Calculated properties

HfO2 (P42/nmc), -1.2% biaxial strain in the (001) plane by PBEsol → volume per atom 11 Å^3/atom; vs measured: unstrained HfO2 (P21/c): volume = 11.53 Å³/atom (diffraction)
TiHfCN (P4/mmm) by PET-OMat-S (machine-learned potential) → volume per atom 11 Å^3/atom
C49 HfSi2 (Cmcm) by PBEsol → volume per atom 16 Å^3/atom; vs measured: volume = 16.23 Å³/atom (diffraction)
Nb₂O₅ (Pmm2) by MACE-MPA-0 (machine-learned potential) → volume per atom 13 Å^3/atom; vs measured: Nb2O5 (C2/c): volume = 11.91 Å³/atom (diffraction)
TiZrSi₂O₈ (I4̄m2) by PBEsol → volume per atom 10 Å^3/atom
PtAsCu6 (Fm-3m) by vdW-DF-cx → volume per atom 13 Å^3/atom
Zn₂GeSiN₄ (P2₁), uniaxially strained by -1% along [100] by MACE-MPA-0 (machine-learned potential) → volume per atom 11 Å^3/atom
rhombohedral BiAlO3 (R3c), -1% biaxial strain in the (0001) plane by PBEsol → volume per atom 11 Å^3/atom
Ag₂ZnGeS₄ (I4̄), (001) in-plane biaxial strain of +1.5% by PET-OMat-S (machine-learned potential) → volume per atom 22 Å^3/atom
hexagonal Fe₃Sn by PBE → volume per atom 14 Å^3/atom; vs measured: volume = 13.98 Å³/atom (diffraction)
InGaAl₂N₄ (P4̄2m), uniaxially strained by +2% along [100] by PET-OMat-S (machine-learned potential) → volume per atom 12 Å^3/atom
CdMg4SSe4 (Imm2) by r2SCAN+D3(BJ) → volume per atom 26 Å^3/atom